Within HSEsol, Mg2HgZnSe4(100) (I-42m, tetragonal) (11.9 Å thick) is found to have a computed E_g (direct) of 2.226 eV.

Within PET-OMat-S (machine-learned potential), FeRu5Sn6 (C2/m, monoclinic) is found to have a polycrystalline shear wave velocity of 2.669 km s⁻¹ and a Θ_D (elastic) of 327.6 K.

Within PET-MAD-S 1.6 (machine-learned potential), cesium hexafluorobromate(11-20) (R-3m, rhombohedral) (14.4 Å thick) is found to have a surface formation energy of 0.1 J m⁻².

Within HSE12, Ru substituting for Rh (site 1 of 2) in La8Rh5Co (I-4) (1 in 10) is found to have a DOS within ~0.4 eV of E_F of 0.423 states/eV per atom.

Within DFT (PBEsol), an Y substitutional on Nb in δ′-niobium nitride (site fraction 1/18) is found to have a DOS within ~0.4 eV of E_F of 0.269 states/eV per atom.

Within DFT-LDA, Mn5B2Ga (I4/mcm, tetragonal) is found to have a DOS within ~0.4 eV of E_F of 0.949 states/eV per atom, a degree of spin polarisation around E_F of 27.59 % and a max. atomic spin moment m_s of 1.748 μ_B.

La6GeTe3S2(010) (C2/m, monoclinic) (19.3 Å thick) was studied in DFT (PBEsol), where its DOS within ~0.2 eV of E_F equals 0.509 states/eV per atom.

Ba2NiP (R3m, rhombohedral) was studied in mBEEF (remark: doubtful: it includes the strain energy of another functional's geometry), where its formation energy per atom equals -0.7 eV/atom.

Within r2SCAN meta-GGA, RuB (P63/mmc) is found to have a DOS within ~0.2 eV of E_F of 0.237 states/eV per atom and a Fermi velocity averaged over the Fermi surface of 7.173 10⁵ m/s.

Within SevenNet-l3i5 (machine-learned potential), lead zirconate (Amm2, orthorhombic) is found to have a cell volume per atom of 15 A^3/atom. Experiment gives it a volume of 14.36 Å³/atom (diffraction).

RbNaHgF6 (P312, trigonal) was studied in DFT (PBEsol) (remark: doubtful: the average over energy may be far from the value at the Fermi level itself, and can even change the other way), where its DOS within ~0.4 eV of E_F equals 0.623 states/eV per atom.

The (100) surface of CsYbI3 (Pnma) (8.6 Å film) was studied in HSE12 (remark: 4f levels left out), where its IP equals 7.0 eV.

Within DFT (PBEsol), Fe3Si (Fm-3m) is found to have a DOS within ~0.4 eV of E_F of 0.921 states/eV per atom, a degree of spin polarisation around E_F of 19.27 % and a max. atomic spin moment m_s of 2.488 μ_B. In experiments on it, the ordered moment is 1.35 μB (DO3 ordered, for Fe, polarized neutron diffraction).

A B substitutional on N (site 4 of 8) in Ti2Mo5CrN8 (P3m1, trigonal) (12.5% B-doped) was studied in HSE06 hybrid DFT, where its total spin magnetic moment of the cell equals 0.506 μ_B and its max. atomic spin moment m_s equals 0.389 μ_B.

Within SevenNet-0 (machine-learned potential), Cs3RbCd4O2Se4 (P1, triclinic) is found to have a cell volume per atom of 31 A^3/atom.

The (11-20) surface of V4GaGeC2 (P-6m2) (4.4 Å film) was studied in HSE12, where its DOS within ~0.2 eV of E_F equals 0.117 states/eV per atom.

Within DFT (PBEsol), a neutral C interstitial defect in La6In2NO (Fm-3m, cubic) (40 atoms/cell) is found to have a DOS within ~0.4 eV of E_F of 0.574 states/eV per atom.

Al6NP4As (Pm, monoclinic) was studied in DD-RSH-CAM, where its computed largest eigenvalue gap in the neighborhood of the Fermi level equals 1.027 eV and its computed HOMO-LUMO energy gap ΔE_HL equals 1.027 eV.

Within DFT (PBEsol), As substituting for S in Be2SSe (P-4m2) (25% As) (remark: doubtful) is found to have a total spin magnetic moment of the cell of 0.233 μ_B and a max. atomic spin moment m_s of 0.051 μ_B.

Within HSE06 hybrid DFT, Sn substituting for Bi (site 1 of 2) in rhombohedral BaBiO3 (R-3) (1 in 6) (remark: doubtful: it includes the strain energy of another functional's geometry) is found to have a substitution energy of -1.7 eV.

Within r2SCAN meta-GGA, a slab model of the (110) surface of Nb4VC5 (~9 Å thick ({321} of the parent cubic lattice), outermost Nb replaced by Ta) is found to have a DOS within ~0.2 eV of E_F of 0.451 states/eV per atom.

Within r2SCAN meta-GGA, a Mo substitutional on W in barium manganese tungstate (I4/mmm, tetragonal) (site fraction 1/4) (remark: not the ground state) is found to have a total spin magnetic moment of the cell of 19.95 μ_B and a max. atomic spin moment m_s of 4.431 μ_B.

Within vdW-DF-C09, a two-dimensional structure of indium monoselenide is found to have a conduction band minimum below the vacuum level of 4.5 eV.

Within r2SCAN meta-GGA, an As substitutional on Sn in A15 Mo3Sn (Pm-3n, cubic) (25% As-doped) is found to have a DOS within ~0.4 eV of E_F of 0.521 states/eV per atom.

An As substitutional on P (next to 6 Cr and 3 Nb) in NbCrP (P31m, trigonal) (site fraction 1/9) was studied in r2SCAN meta-GGA, where its DOS within ~0.4 eV of E_F equals 0.588 states/eV per atom, its total spin magnetic moment of the cell equals 0.000 μ_B and its max. atomic spin moment m_s equals 0.000 μ_B.

Within r2SCAN meta-GGA, the (010) surface of NbWAl6 (C2/m) (3.9 Å film) is found to have a surface formation energy of 2.1 J m⁻².

Si substituting for P (site 2 of 2) in GaAl6P4As3 (Imm2) (1 in 8) was studied in PBE0-1/3, where its computed largest eigenvalue gap in the neighborhood of the Fermi level equals 1.583 eV and its computed HOMO-LUMO energy gap ΔE_HL equals 0.000 eV.

Within DFT-LDA, HfTaAl4 (F-43m, cubic) is found to have a DOS within ~0.4 eV of E_F of 0.463 states/eV per atom.

Mg2Pd3As2(010) (C2/m, monoclinic) (9.2 Å thick) was studied in r2SCAN meta-GGA, where its DOS within ~0.2 eV of E_F equals 0.426 states/eV per atom.

Within DFT (PBEsol), a neutral Se vacancy defect (site 3 of 3) in Hf2Sn2S5Se3 (Pm, monoclinic) (24-atom supercell, referenced to the pure elements) (remark: doubtful: it includes the strain energy of another functional's geometry) is found to have a formation energy E_f of 3.7 eV.

Within AM05, a neutral Mn vacancy defect (next to 6 Mn, 4 Ta and 4 V) in TaV2Mn3 (P4/mmm, tetragonal) (24-atom supercell, referenced to the pure elements) (remark: doubtful: it includes the strain energy of another functional's geometry) is found to have a formation energy E_f of 2.6 eV.

ScCuIn (P31m, trigonal) was studied in HSE03, where its DOS within ~0.4 eV of E_F equals 0.380 states/eV per atom.